Calculated properties

formula & symmetry & system & theory & remark & result & measured \\
\hline
C & R-3m & sheet, 3 layers & rev-vdW-DF2 & - & work function Φ 4.44 eV & C (graphene monolayer, P63/mmc): work function = 4.4 eV (monolayer, UPS) \\
MoV$_4$Ta & No. 216 & neutral vanadium on the Ta site, 24-atom supercell, referenced to the pure elements & PBE & doubtful: it includes the strain energy of another functional's geometry & energy of formation 0.54 eV & - \\
FeScCl$_6$ & No. 146 & two-dimensional structure, 1-layer & HSEsol & - & highest spin magnetic moment among all atomic sites 4.091 μ_B & - \\
orthorhombic tridymite (silica) & No. 20 & (110) facet, slab thickness = 4.4 Å & PBE+D3 & - & conduction band minimum below the vacuum level 2.86 eV & SiO2 (phase not stated): electron affinity = 0.9 eV \\
Hg$_3$S$_2$Se & No. 8 & (010) facet, slab thickness = 19.0 Å & PET-MAD-S 1.6 (machine-learned potential) & - & specific surface energy 0.20 J/m2 & - \\
CoNiB & Fmmm & - & PBEsol & - & volume 8.4 Å³/atom & - \\
B2 ruthenium aluminide & No. 221 & neutral Al on the Ru site, 32-atom simulation cell & WC & - & average DOS within approximately ±0.4 eV of the Fermi level 0.636 states/eV per atom & - \\
IrLaSi$_3$ & No. 107 & (100) facet, slab thickness = 8.5 Å & rVV10 & - & average DOS within approximately ±0.2 eV of the Fermi level 0.479 states/eV per atom & - \\
GST124 & No. 160 & two-dimensional structure, 1-layer & optB88-vdW & doubtful & conduction band minimum below the vacuum level 5.07 eV & - \\
Si$_6$C$_3$SnGe$_2$ & No. 8 & (010) facet, slab thickness = 16.2 Å & PBE & - & average DOS within approximately ±0.2 eV of the Fermi level 0.201 states/eV per atom & - \\
2H-molybdenum ditelluride & - & - & rev-vdW-DF2 & - & electron effective mass 0.49 m0 & - \\
In$_3$Lu$_2$N$_5$ & No. 71 & (010) facet, slab thickness = 9.5 Å & optB88-vdW & - & conduction band minimum below the vacuum level 3.95 eV & - \\